Calculated properties

| Formula | Space group | System | Theory | Remark | Result | measured |
|---|---|---|---|---|---|---|
| K6O2S | P-31m | - | rev-vdW-DF2 | doubtful: the pseudopotential, basis or grid may have caused an error; without LO-TO splitting | highest Γ-point phonon frequency 312 1/cm | - |
| Sc2InAlN4 | P4mm | - | HSE06 | - | lowest optical phonon frequency at Γ (imaginary shown as negative) -148.2 1/cm | - |
| SrTaP2O8 | C2/m | +2% biaxial strain in the (001) plane | PET-OMAD-S (machine-learned potential) | - | strain-induced change in total energy 4.299 meV/atom; direction-averaged in-plane stress σip (positive for tension) 2.491 GPa | - |
| Ti2LiAl3 | Cmmm | keeping the Ti2ZnAl3 lattice | r²SCAN | - | mean distance to the closest neighbouring atom 2.743 Å; mean distance d_avg of the 12 nearest atoms from the Li site 2.797 Å | - |
| Si2Ge3C | Imm2 | under an applied pressure of 5 GPa | GFN1-xTB (tight binding) | - | lowest optical phonon frequency at Γ (imaginary shown as negative) 56.71 1/cm | - |
| alpha-Si3N4 | - | [0001]–[11-20] shear strain: +6.75% | PBEsol | - | lowest optical phonon frequency at Γ (imaginary shown as negative) 189.1 1/cm; average electronic part of the relative permittivity 4.362; isotropically averaged refractive index n(λ → ∞) 2.088 | unstrained Si3N4 (amorphous): electronic permittivity = 3.8; unstrained Si3N4 (α, P31c): refractive index = 2.1 (single crystal) |
| Hf2AlC | R-3m | - | AM05 | - | E_form -0.69 eV/atom | - |
| A15 V3Pt | - | +0.75% strain applied along the [110] axis | HSE06 | - | calculated Eg 0.00 eV | unstrained V3Pt (Pm-3n): band gap = 0 eV (a metal, no gap) |
| Fe4Ga3 | I4/mmm | keeping the Fe4Al3 lattice | PET-OMat-S (machine-learned potential) | - | lowest optical phonon frequency at Γ (imaginary shown as negative) 87.07 1/cm | - |
| Sc3In3AlN7 | R3m | - | PBEsol | without LO-TO splitting | highest Γ-point phonon frequency 642 1/cm | - |
| Sr2Mg2Pt2Si3Ge | C2 | - | PBEsol | without LO-TO splitting | highest Γ-point phonon frequency 386 1/cm | - |
| GaBNP | P3m1 | -1.2% (0001) biaxial strain | PBEsol | - | hole conductivity effective mass (directional harmonic mean) 0.393 m_0; strain-induced change in total energy 4.689 meV/atom; direction-averaged in-plane stress σip (positive for tension) -5.325 GPa | - |
| Sn2Ge2S2TeSe | Pm | - | r²SCAN | doubtful: it includes the strain energy of another functional's geometry | E_form -0.29 eV/atom | - |
| B2 CoGa | Pm-3m | - | HSE06 | - | density of states within about 0.2 eV of the Fermi energy 0.270 states/eV per atom; mean Fermi velocity ⟨vF⟩ 3.713 10⁵ m/s | - |
| CuAgAl2C2O2Cl8 | P1 | - | r²SCAN+D3(BJ) | - | highest zone-center phonon frequency of the computed cell 2199 1/cm; ΔH_mix relative to CuAlCOCl4 (P-1) and AgAlCOCl4 (P-1) 3.683 meV/atom | - |
| Sc3Ag2Zn | P4/mmm | - | HSE06 | - | elastic stiffness coefficient c33 112.0 GPa; elastic stiffness coefficient c44 58.26 GPa; Poisson's ratio from the Hill-averaged bulk and shear moduli 0.278; polycrystalline P-wave velocity 4.888 km/s; speed of sound (shear waves, polycrystal) 2.709 km/s; Debye temperature (elastic) 332.2 K | - |
| RuAg3 | P-6m2 | - | SevenNet-0 (machine-learned potential) | - | bulk elastic modulus 103 GPa | - |
| Hf5Cd | P4/mmm | - | r²SCAN+SOC | - | E_form 0.00 eV/atom | - |
| Al6Si5 | R-3c | -1.6% (0001) biaxial strain | MS-B86bl | - | volume per atom 18.9 A^3/atom | - |
| Ta2WO8 | Cm | +0.75% biaxial strain in the (001) plane | r²SCAN | without LO-TO splitting | highest Γ-point phonon frequency 970 1/cm | - |
| PbBi2SnO6 | R3 | - | LDA | - | E_form -1.35 eV/atom | - |
| TaMo | Cmmm | - | PBEsol | - | density of states within about 0.2 eV of the Fermi energy 0.691 states/eV per atom; mean Fermi velocity ⟨vF⟩ 6.854 10⁵ m/s; Voigt–Reuss–Hill shear modulus 85.55 GPa; modulus of elasticity (Hill average) 229.9 GPa; Poisson's ratio from the Hill-averaged bulk and shear moduli 0.344; polycrystalline P-wave velocity 5.057 km/s | - |
| Cu2HgSiS4 | I-42m | - | PET-OMAD-S (machine-learned potential) | - | bulk elastic modulus 81 GPa | - |
| BaW2O6 | C2/m | - | HISS+SOC | - | calculated minimum direct band gap 3.083 eV; Voigt–Reuss–Hill shear modulus 48.10 GPa; modulus of elasticity (Hill average) 126.2 GPa; Poisson's ratio from the Hill-averaged bulk and shear moduli 0.312; polycrystalline P-wave velocity 4.867 km/s; speed of sound (shear waves, polycrystal) 2.544 km/s | - |
| Cd6SeS3Te2 | C2 | - | SevenNet-l3i5+D3(BJ) (machine-learned potential) | - | Voigt–Reuss–Hill shear modulus 12.27 GPa; modulus of elasticity (Hill average) 34.08 GPa; highest zone-center phonon frequency of the computed cell 265.7 1/cm; ΔH_mix relative to Cd3Se2Te (I-4m2) and Cd3S2Te (I-4m2) 0.308 meV/atom; Poisson's ratio from the Hill-averaged bulk and shear moduli 0.389; polycrystalline P-wave velocity 3.556 km/s | - |
| NaInSnF6 | P312 | +1% (0001) biaxial strain | HSE06 | - | calculated minimum direct band gap 4.646 eV; strain-induced change in total energy 0.512 meV/atom; direction-averaged in-plane stress σip (positive for tension) 0.432 GPa | - |
| cubic Laves phase NdIr2 | - | - | MACE-MPA-0 (machine-learned potential) | - | E_form -0.70 eV/atom | formation enthalpy = -202.8 kJ/mol (powder, direct synthesis calorimetry) |
| NbTaMo4 | Cmmm | [100]–[001] shear strain: +1.5% | HISS | - | calculated Eg 0.00 eV | - |
| YVSe4 | I41/amd | - | PBEsol | - | volume per atom 26.8 A^3/atom | - |
| TiMo5Pt2 | P-4m2 | - | PBEsol | - | E_form -0.25 eV/atom | - |
| ZnCdOS | Cc | - | r²SCAN | - | conduction-band effective mass 0.14 m_0 | - |
| Ni3C | R-3c | - | HSE06 | - | lowest optical phonon frequency at Γ (imaginary shown as negative) 137.2 1/cm | - |